DFT results

1. TiGeC2 (P63mc), +1.6% biaxial strain in the (0001) plane, other dimensions held: DFT-LDA calculated VBM–CBM gap 1.13 eV
2. RuCo3NiSi10 (Imm2), +1% biaxial strain in the (001) plane: DFT (PBEsol) calculated VBM–CBM gap 0.00 eV
3. Al4SeS3 (P-3m1), P-3m1 order with 17% unlike pairs: PBE+D3(BJ) calculated VBM–CBM gap 1.27 eV
4. orthorhombic Ni₂PtPd (Pmmm): revPBE calculated VBM–CBM gap 0.00 eV
5. rhombohedral Ag₂TaNbO₆ (R3), biaxially strained by +2.4% in the (112̄0) plane, cell otherwise fixed: DFT (r2SCAN) calculated VBM–CBM gap 2.51 eV
6. tetragonal Ba₂SnTiO₆ (P4mm): GW (G0W0 from PBE) calculated VBM–CBM gap 3.79 eV
7. cubic BaTiO₃, under +5.4% shear between [001] and [110]: GW (G0W0 from PBE) calculated VBM–CBM gap 2.86 eV; vs measured: unstrained BaTiO3 (Pm-3m): band gap 3.41 eV (thermal gap from high-temperature equilibrium conductivity (above 600 C), conductivity minimum vs PO2)
8. zircon-type YPO₄, under +4.5% shear between [100] and [001]: SCAN calculated VBM–CBM gap 6.54 eV; vs measured: unstrained YPO4 (I41/amd): band gap 8.1 eV
9. LiBr (P63/mmc), -3% biaxial strain in the (10-10) plane, other dimensions held: GW (G0W0 from PBE) calculated VBM–CBM gap 7.23 eV; vs measured: unstrained LiBr (Fm-3m): band gap 7.6 eV
10. 1T-CoTe₂: DFT (r2SCAN) calculated VBM–CBM gap 0.00 eV; vs measured: CoTe2 (Pnnm): band gap 0 eV (a metal, no gap)
11. orthorhombic TaNbP₂ (Pmm2): LAK calculated VBM–CBM gap 0.00 eV
12. trigonal ZrS₂ (P3̄m1): DFT (PBEsol) calculated VBM–CBM gap 0.58 eV; vs measured: band gap 1.68 eV (1T octahedral layered)
13. tetragonal YNi₂Si₂ (I4/mmm), -2% axial strain in the [001] direction: DFT (PBEsol) calculated VBM–CBM gap 0.00 eV
14. Cs2S3 (Cmc21): hybrid DFT (HSE06) calculated VBM–CBM gap 2.41 eV
15. monoclinic RbKH₄N₂ (Pm), uniaxially strained by +1.5% along [100], zero transverse strain: DFT (PBEsol) calculated VBM–CBM gap 2.23 eV
16. orthorhombic GaBO₂S (Ima2), under +3.6% shear between [010] and [001]: HSE06@PBE calculated VBM–CBM gap 2.73 eV
17. trigonal V₂WMoS₈ (P3m1): DFT (PBE) calculated VBM–CBM gap 0.00 eV
18. rutile GeO₂ (P4₂/mnm), uniaxially strained by +1.5% along [001], zero transverse strain: HSE06@PBE calculated VBM–CBM gap 3.13 eV; vs measured: unstrained GeO2 (rutile, P42/mnm): band gap 4.68 eV (10 K, optical absorption)
19. Se (P3121), at 1.5 GPa: r2SCAN+rVV10+SOC calculated VBM–CBM gap 0.74 eV; vs measured: Se (hexagonal selenium, P3121) at ambient pressure: band gap 1.8 eV (quoted experimental value)
20. In3As2Sb (I-4m2): WC calculated VBM–CBM gap 0.00 eV
21. orthorhombic ScTaO₄ (Pnc2), +0.8% axial strain in the [001] direction: DFT (PBEsol) calculated VBM–CBM gap 3.61 eV
22. rhombohedral Cs₂LiInCl₆ (R3̄m): DFT-LDA calculated VBM–CBM gap 3.36 eV
23. trigonal Ba₂ZrVS₆ (P3̄m1), biaxially strained by +1.5% in the (112̄0) plane, cell otherwise fixed: DFT (PBE) calculated VBM–CBM gap 0.00 eV
24. BaAu2PbO4 (C2/m), +1.5% biaxial strain in the (001) plane: DFT (PBE) calculated VBM–CBM gap 0.00 eV